Calculated properties

- orthorhombic PdBa₂GeSi₂ in Fmmm, no. 69: r2SCAN+rVV10 V/N 25.9 Å³ per atom
- orthorhombic ThNH in Pnma, no. 62: r2SCAN meta-GGA V/N 14.4 Å³ per atom
- hexagonal HfSe in P6̄m2, no. 187: r2SCAN meta-GGA V/N 19.3 Å³ per atom
- orthorhombic Ag₅Ca₂ in Ibam, no. 72: r2SCAN meta-GGA V/N 21.7 Å³ per atom
- GdGaO3 in Pnma: r2SCAN meta-GGA V/N 11.3 Å³ per atom
- 3R-WS₂: vdW-DF-cx V/N 17.7 Å³ per atom; vs measured: volume 17.74 Å³/atom (diffraction)
- Ta2IrAl3 in P63/mmc: r2SCAN meta-GGA V/N 15.2 Å³ per atom
- trigonal Cd₃AgCa₂As₄ in P3̄m1, no. 164: r2SCAN meta-GGA V/N 23.7 Å³ per atom